compound; symmetry; system; lab value; functional; remark; result
CdO8W2Zn; P2; ε_[010] = +3%, uniaxial; -; HSE06@PBE; -; calculated band gap 4.6 eV
In4O4SeS; P-6m2; +1% biaxial strain in the (0001) plane; -; PBE0; -; calculated smallest direct gap 0.753 eV
CoTe; P63/mmc; on the lattice of CrTe; -; WC; -; calculated band gap 0.0 eV
BaCl6Sr2; P-6; biaxial ε∥ = -3%, (0001) plane; -; BLYP; -; hole mass (harmonic mean over directions) 1.340 m_e
Al2CuNi; P2/m; -; -; GGA-PBEsol; -; volume 13 Å³/atom
alpha-O8V2Zn3; -; -; -; PBE+U; -; volume 12 Å³/atom
Na4MoWO8; F-43m; +2.4% uniaxial strain along [110]; -; r²SCAN; doubtful; hole mass (harmonic mean over directions) 5.366 m_e
hexagonal perovskite BaS3V; -; -; volume = 21.97 Å³/atom (diffraction); PET-OMat-S (machine-learned potential); -; volume 22 Å³/atom